First-principles data

Within DFT-r2SCAN, InSbSe3 in C2/m is found to have a near-Fermi-level density of states (DOS, window half-width ≈ 0.2 eV) of 0.167 states/eV per atom.

zirconium nitride (ZrN) in Fm-3m (on the lattice of NbN) was studied in PET-OMat-S (machine-learned potential), where its polycrystalline shear modulus in the Voigt-Reuss-Hill approximation equals 162.8 GPa, its Young's modulus E in the Hill approximation equals 425.9 GPa, its single-crystal elastic constant C11 equals 766.6 GPa, its single-crystal elastic constant C12 equals 170.6 GPa and its single-crystal elastic constant C44 equals 106.0 GPa. When unstrained ZrN (NaCl type, Fm-3m) is measured, the shear modulus is 159 GPa. When unstrained ZrN (fcc, Fm-3m) is measured, the Young's modulus is 495 GPa. When unstrained ZrN (rock salt, Fm-3m) is measured, the C11 is 471 GPa, the C12 is 88 GPa and the C44 is 138 GPa.

HfNiSi2 in Pmn2_1 was studied in DFT-PBEsol, where its volume equals 13.8 Å^3/atom.

Cs4BaBr6 in R-3c (+2.4% uniaxial strain along [11-20]) was studied in DFT-PBEsol (remark: doubtful), where its harmonic mean of the directional hole effective masses equals 1.574 mₑ.

Within DFT-PBEsol, Fe5Co2Pd2Ni in Amm2 (+2% uniaxial strain along [100]) is found to have a volume of 12.0 Å^3/atom.

MgCdSn2O6 in R3 was studied in DFT-r2SCAN, where its harmonic mean of the directional hole effective masses equals 2.241 mₑ.

An isolated sheet of GeSb2Se4 was studied in rev-vdW-DF2 (remark: doubtful), where its electron affinity (EA) equals 4.97 eV.

Within DFT-PBE, Ca2ZrHfO6 in P4mm (remark: doubtful) is found to have a harmonic mean of the directional hole effective masses of 1.655 mₑ.

B2 MnHg was studied in rSCAN, where its near-Fermi-level density of states (DOS, window half-width ≈ 0.4 eV) equals 0.428 states/eV per atom and its largest on-site spin moment equals 4.346 Bohr magnetons. Experiment gives it an ordered moment of 3.7 μB (powder, for Mn, neutron diffraction).

CsCl-type MgSc was studied in PET-MAD-S 1.6 (machine-learned potential), where its volume equals 23.4 Å^3/atom.

Ni3Cu3Sn2 in R3m (at 4.5 GPa) was studied in DFT-r2SCAN, where its near-Fermi-level density of states (DOS, window half-width ≈ 0.2 eV) equals 0.420 states/eV per atom.

Within DFT-PBEsol, ordered Si0.5Ge0.5 in Imm2 (-2.25% biaxial strain in the (100) plane, other dimensions held) is found to have a lowest optical-branch frequency at the BZ center (negative for an imaginary mode) of 90.05 cm^-1.

RuFeTe4 in P2/m was studied in MACE-MPA-0 (machine-learned potential), where its B0 equals 92 GPa.

MgGeN2 in P3m1 (-0.8% uniaxial strain along [0001]) was studied in DFT-PBE (remark: doubtful), where its shortest Ge–X distance (X in the first shell) equals 1.784 Å and its maximum first-shell Ge–neighbour separation r_max equals 1.784 Å.

Within DFT-PBEsol, ZnSiS3 in Cc (+1.5% uniaxial strain along [001]) is found to have an electron band mass of 0.61 mₑ.

Within DFT-r2SCAN, ordered Sc0.5In0.5N in R-3m (-1.5% uniaxial strain along [0001]) is found to have a computed Eg (direct) of 3.051 eV.

Within DFT-PBEsol, In6NSb5 in Pm is found to have an average nearest-neighbor distance at the 4-coordinate N site of 2.307 Å.

stannite copper manganese tin sulfide (-0.75% uniaxial strain along [100]) was studied in DFT-PBE, where its near-Fermi-level density of states (DOS, window half-width ≈ 0.2 eV) equals 0.120 states/eV per atom, its spin polarization near EF equals 18.53 %, its largest on-site spin moment equals 3.949 Bohr magnetons and its strain energy Es equals 0.107 meV atom⁻¹. As measured, unstrained Cu2MnSnS4 (I-42m) has an ordered moment of 4.28 μB (single crystal, for Mn, 2 K, single-crystal neutron diffraction).

CoNiSi2 in Pmn2_1 (-2% biaxial strain in the (100) plane) was studied in PET-OMat-S (machine-learned potential), where its strain energy Es equals 3.216 meV atom⁻¹ and its ⟨σ∥⟩ (tension positive) equals -1.882 GPa.

Zn2NCl in P3m1 (+3% biaxial strain in the (0001) plane) was studied in DFT (LDA), where its strain energy Es equals 18.10 meV atom⁻¹ and its ⟨σ∥⟩ (tension positive) equals 5.836 GPa.

Within DFT (LDA), KAu5 in P6/mmm is found to have a lowest optical-branch frequency at the BZ center (negative for an imaginary mode) of 62.96 cm^-1.

Within DFT-PBEsol, L12 Ni3Pt in Pm-3m is found to have a single-crystal elastic constant C44 of 142.3 GPa and a largest on-site spin moment of 0.679 Bohr magnetons.

Within PET-OMat-S (machine-learned potential), Mg2CdZn5Te8 in R3m is found to have a volume of 31.6 Å^3/atom.

magnesium oxide (MgO) in F-43m was studied in DFT-PBE, where its volume equals 12.2 Å^3/atom. In the lab, MgO (Fm-3m) shows a volume of 9.34 Å³/atom (diffraction).